Measurements on Mg2PN3 (Cmc21) find a band gap of 5.3 eV (powder, N K-edge X-ray emission and absorption spectroscopy). Within DD-RSH-CAM, wurtzite-derived Mg2PN3 is found to have a calculated band gap Eg of 6.02 eV.
BaFe2Se4 (I-4) was studied in r2SCAN+rVV10, where its magnetic moment equals 0.00 μB/atom.
NbMnSi (P-62m) was studied in PBE, where its magnetic moment equals 0.12 μB/atom.
Within r2SCAN+rVV10, RbZnGa2As3 (Immm) is found to have a mass density of 4.67 g/cc, an E_coh of 2.91 eV atom⁻¹ and an electronic DOS g(EF) of 0.123 per eV per atom.
Within r²SCAN, LiCoPdF6 (Cmmm) is found to have a mean atomic volume of 11.6 Å^3/atom.
As measured, ZnFe2O4 (Fd-3m) has a density of 5200 kg/m³ (spinel). spinel ZnFe2O4 (Fd-3m) was studied in PBE, where its mass density equals 5.23 g/cc, its ΔE vs. competing phases equals 65 meV atom⁻¹ and its E_coh equals 4.60 eV atom⁻¹.
Within r²SCAN, Ti6AgAu (Pm-3) is found to have a mass density of 7.41 g/cc and an electronic DOS g(EF) of 0.92 per eV per atom.
Rb2TcBr6 (Fm-3m) was studied in r²SCAN, where its magnetic moment equals 0.00 μB/atom.
Within PBE, LiBaVS4 (Ama2) is found to have a magnetic moment of 0.00 μB/atom.
CaNi3Sn2 (P-62m) was studied in r²SCAN, where its magnetic moment equals 0.00 μB/atom.
Within r²SCAN, Ag2OsBr6 (R-3) is found to have a formation energy of -0.34 eV atom⁻¹.
In experiments on Cu2HgSnSe4 (I-42m), the volume is 24.25 Å³/atom (diffraction). Within HSE06, stannite Cu2HgSnSe4 is found to have a mean atomic volume of 24.9 Å^3/atom.
Experimentally, CaB6 (Pm-3m) has a bulk modulus of 170 GPa (powder, synchrotron XRD in a diamond anvil cell at room temperature). calcium hexaboride (Pm-3m) (treated as non-magnetic) was studied in r²SCAN, where its bulk modulus B0 equals 155 GPa.
Within r2SCAN+U, Bi4NiCoO8 (P-4) is found to have a mass density of 8.12 g/cc and a ΔE vs. competing phases of 26 meV atom⁻¹.
SrPSe3 (P21/c) was studied in PBE, where its magnetic moment equals 0.00 μB/atom.
Within PBE, C15 NpOs2 is found to have a formation energy of 0.03 eV atom⁻¹.
Within r2SCAN+rVV10, Th2(CN2)N2 (C2/m) is found to have a bulk modulus B0 of 54 GPa.
Within HSE06, Ba2SbI (R-3m) is found to have a calculated direct band gap of 1.57 eV.
Within r²SCAN, Na6CuPd2O6 (Immm) is found to have a mean atomic volume of 13.3 Å^3/atom.
V3WMn8Al2Si2 (P4/mmm) was studied in PBEsol, where its largest atomic magnetic moment equals 0.75 μ_B, its magnetization equals 0.30 T and its absolute spin polarisation at the Fermi level equals 74 %.
Sr4PS2Cl (I4/mmm) was studied in r²SCAN, where its formation energy equals -2.20 eV atom⁻¹.
Within r²SCAN, YZnSi (I-4m2) (treated as non-magnetic) is found to have a formation energy of -0.69 eV atom⁻¹.
CuMg(OH)2F2 (Fdd2) was studied in r2SCAN+rVV10, where its formation energy equals -2.00 eV atom⁻¹.
KPt3BiS2 (R-3m) was studied in r2SCAN+rVV10, where its mean atomic volume equals 23.9 Å^3/atom.
As measured, NaCd2 (γ) has a formation enthalpy of -35 kJ/mol. Within r²SCAN, NaCd2 (Fd-3m) is found to have a formation energy of -0.13 eV atom⁻¹.
Within HSE06, La2CeO5 (Pnma) is found to have a calculated direct band gap of 3.79 eV.
KCrF6 (R-3) was studied in r2SCAN+U fit to orders, where its magnon bandwidth from energy mapping equals 2 meV, its θCW (fit to energies of magnetic configurations) equals 2 K and its spin-wave stiffness constant from a fit to the energies of magnetic configurations equals 4 meV Å².
Ag2SnTe2 (R-3m) was studied in r2SCAN+rVV10, where its formation energy equals -0.11 eV atom⁻¹.
Within HSE06, LuCuMo2O8 (P-1) is found to have a calculated direct band gap of 1.96 eV.
Within r²SCAN, Ta2Ni3 (P4/mmm) is found to have a mass density of 13.30 g/cc, a ΔE vs. competing phases of 30 meV atom⁻¹, an E_coh of 6.25 eV atom⁻¹ and an electronic DOS g(EF) of 0.47 per eV per atom.
TlAuF4 (P4/mbm) (start: r²SCAN) was studied in GW (G0W0@r2SCAN), where its calculated band gap Eg equals 4.16 eV.
GdPd2Ge2 (I4/mmm) was studied in r²SCAN, where its mass density equals 9.31 g/cc, its ΔE vs. competing phases equals -40 meV atom⁻¹, its E_coh equals 4.82 eV atom⁻¹ and its electronic DOS g(EF) equals 0.48 per eV per atom.